Calculations on Rb2RuBr4F2 (I4/mmm) with r2SCAN+rVV10 yield a largest atomic magnetic moment of 1.15 μB, a saturation magnetisation μ_0M_s of 0.00 T and an energy gain of the FM state over the most stable alternative spin configuration of -2 meV per magnetic atom.

Calculations on Li3IrO4 (C2/m) with DFT-r2SCAN yield a largest atomic magnetic moment of 0.78 μB, a saturation magnetisation μ_0M_s of 0.00 T and an energy gain of the FM state over the most stable alternative spin configuration of -12 meV per magnetic atom.

With DFT-r2SCAN, we obtain for Zr2FeNi3 (R-3m) a largest atomic magnetic moment of 2.76 μB, a saturation magnetisation μ_0M_s of 0.35 T, an absolute value of the spin polarization at E_F of 10 % and an energy gain of the FM state over the most stable alternative spin configuration of 9 meV per magnetic atom.

Experiment gives KRuO4 (I41/a) an ordered moment of 0.57 μB (for Ru, estimated from a single weak magnetic reflection, at 3.5 K, by neutron diffraction, on a powder). Calculations on potassium perruthenate (I4₁/a) with DFT-PBE yield a largest atomic magnetic moment of 0.36 μB, a saturation magnetisation μ_0M_s of 0.11 T, an absolute value of the spin polarization at E_F of 100 % and an energy gain of the FM state over the most stable alternative spin configuration of 1 meV per magnetic atom.

Calculations on LiCo2Mn3O8 (C2/m) with DFT-r2SCAN yield a largest atomic magnetic moment of 3.20 μB, a saturation magnetisation μ_0M_s of 0.34 T and an energy gain of the FM state over the most stable alternative spin configuration of -103 meV per magnetic atom.

With DFT-r2SCAN, we obtain for MnNaH₃ (Pm-3m) a largest atomic magnetic moment of 3.22 μB, a saturation magnetisation μ_0M_s of 0.97 T, an absolute value of the spin polarization at E_F of 53 % and an energy gain of the FM state over the most stable alternative spin configuration of 40 meV per magnetic atom.

With DFT-r2SCAN, we obtain for CoOsO2Cl4 (C2/m) (remark: the magnetic order is undecided) a largest atomic magnetic moment of 2.50 μB, a saturation magnetisation μ_0M_s of 0.17 T and an energy gain of the FM state over the most stable alternative spin configuration of 0.0 meV per magnetic atom.

Calculations on GdNaCs₂P₂ (Ibam) with DFT-r2SCAN yield a largest atomic magnetic moment of 7.02 μB, a saturation magnetisation μ_0M_s of 0.40 T and an energy gain of the FM state over the most stable alternative spin configuration of 0.0 meV per magnetic atom.

Calculations on Cu₂O₅Se (P-1) with DFT-r2SCAN yield a largest atomic magnetic moment of 0.66 μB and a saturation magnetisation μ_0M_s of 0.12 T.

Calculations on U₉C₃P₂S₄ (P-3m1) with DFT-r2SCAN (remark: the magnetic order is undecided) yield a largest atomic magnetic moment of 2.22 μB, a saturation magnetisation μ_0M_s of 0.40 T, an absolute value of the spin polarization at E_F of 2 % and an energy gain of the FM state over the most stable alternative spin configuration of 0.0 meV per magnetic atom.

Calculations on Sr7Ni2O12 (R32) with DFT-HSE06 yield a largest atomic magnetic moment of 0.32 μB, a saturation magnetisation μ_0M_s of 0.08 T and an energy gain of the FM state over the most stable alternative spin configuration of 5 meV per magnetic atom.

With DFT-r2SCAN, we obtain for Fe₃CuNa₂O₈ (C2/m) a largest atomic magnetic moment of 3.87 μB, a saturation magnetisation μ_0M_s of 0.51 T, an absolute value of the spin polarization at E_F of 71 % and an energy gain of the FM state over the most stable alternative spin configuration of -38.2 meV per magnetic atom.

In the lab, Fe2TiO4 (phase not stated) shows an ordered moment of 4.2 μB (for Fe, 4.2 K). In the lab, Fe2TiO4 (spinel, Fd-3m) shows a saturation moment per atom of 0.0514 μB. With r2SCAN+U, we obtain for Fe2TiO4 (Imma) a largest atomic magnetic moment of 3.44 μB, a saturation magnetisation μ_0M_s of 0.00 T and an energy gain of the FM state over the most stable alternative spin configuration of -30 meV per magnetic atom.

Calculations on Fe₄YBaO₇ (P1) with r2SCAN+U yield a largest atomic magnetic moment of 3.72 μB, a saturation magnetisation μ_0M_s of 0.06 T and an energy gain of the FM state over the most stable alternative spin configuration of -56 meV per magnetic atom.

Calculations on CuAg₃F₆ (P-1) with r2SCAN+rVV10 yield a largest atomic magnetic moment of 1.07 μB, a saturation magnetisation μ_0M_s of 0.00 T and an energy gain of the FM state over the most stable alternative spin configuration of -18 meV per magnetic atom.

With r2SCAN+U, we obtain for LiZnFeV2O8 (Cm) a largest atomic magnetic moment of 3.99 μB, a saturation magnetisation μ_0M_s of 0.00 T and an energy gain of the FM state over the most stable alternative spin configuration of -3 meV per magnetic atom.